DFT results

Mg4 Ni3 Pd1 (space group R3̄m); DFT-r2SCAN; formation energy -0.23 eV/atom
Ca1 Ir2 (space group P6₃/mmc); DFT-r2SCAN; formation energy -0.55 eV/atom
Mn1 Nb1 O8 P2 (space group P2₁/m); r2SCAN+U; formation energy -2.53 eV/atom
C₁₂H₈O₃S (space group P1̄); r2SCAN+rVV10; formation energy -0.16 eV/atom
Ag4 La3 Si4 (space group Immm); DFT-r2SCAN; formation energy -0.53 eV/atom
SrIn2UCl8 (space group Pmmm); r2SCAN+rVV10; formation energy -1.94 eV/atom
Ca1 O1 Se1 Zn1 (space group P6₃mc); DFT-r2SCAN; formation energy -2.01 eV/atom
AgInSn2Se6 (space group C2/c); r2SCAN+rVV10; formation energy -0.36 eV/atom
Sb3 Y5 (space group Pnma); r2SCAN+rVV10; formation energy -1.10 eV/atom; vs observed: Sb3 Y5 (P63/mcm): formation enthalpy -888.4 kJ/mol, or -1.151 eV/atom (powder, high-temperature direct synthesis calorimetry)
Ca3 In12 Sc1 (space group P4/mmm); DFT-r2SCAN; formation energy -0.41 eV/atom
Ge2 K3 Pa1 Se6 (space group C2/m); r2SCAN+rVV10; formation energy -1.14 eV/atom
Cl5 Cu1 Rb1 Sb1 (space group C2/c); r2SCAN+rVV10; formation energy -1.25 eV/atom
Ag2 Bi2 Ca1 Sr1 (space group P3m1); r2SCAN+rVV10; formation energy -0.68 eV/atom
Ag3 Ca6 Si5 (space group Cm); DFT-r2SCAN; formation energy -0.50 eV/atom
Ir1 Ni3 (space group R3̄m); DFT-r2SCAN; formation energy 0.06 eV/atom
C₂₆H₂₈CoN₄O₁₂ (space group P1̄); r2SCAN+rVV10; formation energy -0.40 eV/atom
Ir1 La1 Na2 O6 (space group P2₁/c); DFT-r2SCAN; formation energy -1.76 eV/atom
B1 Cs1 K2 Se3 (space group Pmmn); r2SCAN+rVV10; formation energy -1.05 eV/atom
Ga7 Sr2 Zn1 (space group P4̄m2); DFT-r2SCAN; formation energy -0.47 eV/atom
C9H10N4S2 (space group P-1); r2SCAN+rVV10; formation energy 0.00 eV/atom
Dy1 Ni2 P2 (space group I4/mmm); DFT-r2SCAN; formation energy -1.11 eV/atom
Ca1 F6 Na1 Pu1 (space group P3); DFT-r2SCAN; formation energy -3.93 eV/atom
Hf4 Ni15 Sn1 (space group P4/mmm); DFT-r2SCAN; formation energy -0.41 eV/atom
F1 La4 P3 (space group Cmmm); r2SCAN+rVV10; formation energy -2.09 eV/atom
Al3 Sr8 (space group P1̄); DFT-r2SCAN; formation energy -0.11 eV/atom
Al1 Cl4 Hg1 Na1 (space group P2₁/m); r2SCAN+rVV10; formation energy -1.62 eV/atom
LaYSc2In4 (space group R-3m); DFT-r2SCAN; formation energy -0.53 eV/atom
Cu1 Rh2 Y3 (space group P4/mmm); DFT-r2SCAN; formation energy -0.66 eV/atom
LiBaNpTe3 (space group Cmcm); r2SCAN+rVV10; formation energy -1.59 eV/atom
Ni1 Sb4 Sn1 Ti10 (space group I422); DFT-r2SCAN; formation energy -0.53 eV/atom
Ba1 Cl6 K1 Tl1 (space group P3̄1c); r2SCAN+rVV10; formation energy -1.89 eV/atom
Ge4 Pd4 Sc3 (space group Immm); DFT-r2SCAN; formation energy -0.86 eV/atom